Calculated properties

orthorhombic BaGeN2 (space group Cmce), spin-unpolarized
functional: r2SCAN+rVV10
atomic volume: 16 Å^3/atom

monoclinic NbRh (space group P2/m)
functional: r2SCAN
atomic volume: 16 Å^3/atom
measured: NbRh (P4/mmm): volume = 15.38 Å³/atom (diffraction)

monoclinic Mo2O9Zn3 (space group P2_1/m)
functional: r2SCAN+rVV10
atomic volume: 14 Å^3/atom
measured: volume = 14.68 Å³/atom (diffraction)

tetragonal Ag2AsCuSe4 (space group I-4)
functional: r2SCAN
atomic volume: 24 Å^3/atom

cubic Ca26O27Sr (space group Fm-3m)
functional: r2SCAN0
atomic volume: 14 Å^3/atom

Ca2MgBi2 (space group Cmc21)
functional: HSEsol
atomic volume: 31 Å^3/atom

Ti2MnFe3 (space group P63/mmc)
functional: r2SCAN
atomic volume: 14 Å^3/atom

Zr7TaC8 (space group Fm-3m)
functional: r2SCAN
atomic volume: 13 Å^3/atom

tetragonal CaIn6Pt4 (space group I-42m)
functional: r2SCAN
atomic volume: 22 Å^3/atom

tetragonal Ag3Mg2 (space group I4/mmm)
functional: r2SCAN
atomic volume: 18 Å^3/atom

monoclinic As3CdGeIn (space group Cm)
functional: r2SCAN+rVV10
atomic volume: 26 Å^3/atom

D019 Ni3Zr
functional: r2SCAN
atomic volume: 13 Å^3/atom
measured: volume = 13.27 Å³/atom (diffraction)

orthorhombic Ga4NiTm (space group Cmcm)
functional: r2SCAN
atomic volume: 16 Å^3/atom

tetragonal As16CuSn8Zn7 (space group I-4)
functional: HSEsol
atomic volume: 24 Å^3/atom

monoclinic Mg3S2Se (space group Cc)
functional: r2SCAN+rVV10
atomic volume: 24 Å^3/atom

Cd4ZnTe5 (space group I-4)
functional: HSE06
atomic volume: 34 Å^3/atom